With PBEsol, we obtain for TaWAl6 (space group P4/mmm) a density ρ of 7.162 g/cm^3, a mean distance to the closest neighbouring atom of 2.746 Å, a unit-cell parameter a of 3.987 Å, a c lattice constant of 7.681 Å and an average Al-site bond length (12 nearest neighbors) of 2.785 Å. With PBE+D3, we obtain for Si3CO8 (space group C2) (+0.75% biaxial strain in the (001) plane) an orientationally averaged effective hole mass (harmonic average) of 2.173 m_e. Calculations on VMoS4 (space group C2/m, no. 12) with r2SCAN (remark: doubtful: it includes the strain energy of another functional's geometry) yield an E_f of -0.85 eV/atom. Calculations on HfZrO4 (space group P-4m2, no. 115) with PBE (remark: doubtful) yield a minimum optical phonon frequency ω_min at the Γ point (imaginary modes negative) of 67.20 cm-1. With PBE, we obtain for a free-standing 2D crystal of ZrTiSe2Te2 (ε_biax = +3% in plane) an electron work function of 4.92 eV. Calculations on In4N3P (space group P3m1, no. 156) with r2SCAN yield a volume per atom of 17.8 Å^3/atom. With PBE, we obtain for Ag2Cu2Al (space group R3m, no. 160) (ε_biax = +1.6% in the (0001) plane) a D(E) averaged from about 0.2 eV below to about 0.2 eV above EF of 0.302 states/eV per atom. Calculations on InAlN2 (space group P3m1, no. 156) with optB88-vdW yield a volume per atom of 13.4 Å^3/atom. With PBE0, we obtain for hexagonal La2O3 (space group P-3m1) a calculated minimum vertical band gap of 6.228 eV. In experiments on La2O3 (C-form, Ia-3), the optical gap is 5.6 eV (film, onset of strong absorption, UV absorption edge). Calculations on CuAl2-type Ta2Ni with r2SCAN yield an E_f of -0.24 eV/atom. Calculations on SnSiO4 (space group C2, no. 5) (ε_biax = +3% in the (100) plane) with HSE06@PBE yield a calculated energy gap of 4.53 eV. Calculations on SrLaCoO4 (space group Cmcm) with PW91 yield a magnetic moment of 0.24 μ_B/atom. With SevenNet-0 (machine-learned potential), we obtain for RuScAl2O6 (space group R3) a minimum optical phonon frequency ω_min at the Γ point (imaginary modes negative) of 153.8 cm-1. With r2SCAN, we obtain for CaCl2-type VO2 a magnetic moment of 0.33 μ_B/atom. With PBEsol, we obtain for Al2AsSb (space group Cm) (Cm order with 61% unlike pairs) a density ρ of 4.008 g/cm^3, a mean distance to the closest neighbouring atom of 2.518 Å, a unit-cell parameter a of 21.73 Å, a unit-cell parameter b of 4.192 Å, a c lattice constant of 7.258 Å and an angle between the a and c axes of the conventional cell of 109.5 degrees. With LDA, we obtain for CrF2 (space group P2_1/c, no. 14) (ε_biax = +2.4% in the (100) plane) a volume per atom of 12.1 Å^3/atom. In the lab, unstrained CrF2 (P21/c) shows a volume of 12.96 Å³/atom (diffraction). With PBE, we obtain for Fe3GaC (space group Pm-3m) (spins alternating (111) planes) (remark: doubtful) a density ρ of 7.505 g/cm^3. Calculations on ScTaO4 (space group P-4m2, no. 115) (at 2 GPa) with SCAN yield a calculated energy gap of 2.95 eV. Calculations on HfZr3O8 (space group P-4m2, no. 115) (+3% (001) biaxial strain, out-of-plane dimension fixed) with PBEsol yield an E(ε) − E(0) of 34.19 meV per atom and an average in-plane stress (tensile positive) of 16.04 GPa. Calculations on Pt3NiSi4 (space group Pm, no. 6) with MACE-MPA-0 (machine-learned potential) yield an E_f of -0.64 eV/atom. With PBE+D3(BJ), we obtain for HgGaTe2 (space group P-6m2) an E_f of -0.02 eV/atom. Calculations on AuCo4In3 (space group P-6m2, no. 187) (at 5 GPa) with PBE yield a magnetic moment of 0.85 μ_B/atom. Calculations on SnSiGe2O8 (space group C2/m) (C2/m order with 33% unlike pairs) with RPBE yield an electron effective mass of 0.27 m_e. Calculations on Nb2SSe2Te (space group P3m1, no. 156) (P3m1 configuration, 19% heteroatomic pairs) with MACE-MPA-0 (machine-learned potential) (remark: doubtful: it includes the strain energy of another functional's geometry) yield an E_f of -0.78 eV/atom. With GW (G0W0@PBE), we obtain for wurtzite MgO (space group P63mc) (+3% biaxial strain in the (11-20) plane) a calculated minimum vertical band gap of 5.543 eV. When unstrained MgO (Fm-3m) is measured, the band gap is 7.8 eV (direct). Calculations on TiNbMo2 (space group Imm2) with PBEsol yield a D(E) averaged from about 0.2 eV below to about 0.2 eV above EF of 0.834 states/eV per atom, a mean Fermi speed of 4.493 10⁵ m/s, an intraband plasma frequency ωp (isotropic average) of 6.155 eV and a directionally averaged resistivity–mean free path product of 7.540 10⁻¹⁶ Ω m². Calculations on Ge4C (space group C2/m) with AM05 yield a D(E) averaged from about 0.2 eV below to about 0.2 eV above EF of 0.077 states/eV per atom. Calculations on TaNb3P4 (space group C2/m, no. 12) with r2SCAN yield a density ρ of 7.426 g/cm^3, a mean distance to the closest neighbouring atom of 2.472 Å, a unit-cell parameter a of 11.86 Å, a unit-cell parameter b of 3.561 Å, a c lattice constant of 6.251 Å and an angle between the a and c axes of the conventional cell of 98.71 degrees. With r2SCAN+rVV10, we obtain for ScTaCl8 (space group P2, no. 3) (ε_biax = +1% in the (001) plane) a calculated minimum vertical band gap of 2.421 eV. Calculations on TaWMoP3 (space group Amm2, no. 38) with PBE yield a D(E) averaged from about 0.2 eV below to about 0.2 eV above EF of 0.418 states/eV per atom. Calculations on CeZr (space group R-3m, no. 166) with TPSS yield a D(E) averaged from about 0.2 eV below to about 0.2 eV above EF of 2.335 states/eV per atom and a mean Fermi speed of 2.657 10⁵ m/s. With MACE-MPA-0+D3(BJ) (machine-learned potential), we obtain for Hf2S3Se (space group P3m1, no. 156) a volume per atom of 22.3 Å^3/atom.